Benchmark for Mo6Co6C (Fd-3m)

Debye temperature. Calculations give 460 K with r2SCAN meta-GGA. Experiment gives 481 K (calorimetric, T^3 term of low-temperature specific heat).

Lattice constant a. Calculations give 10.85 Å with DFT (PBE). Measurements give 10.903 Å (powder, 295 K, X-ray diffraction).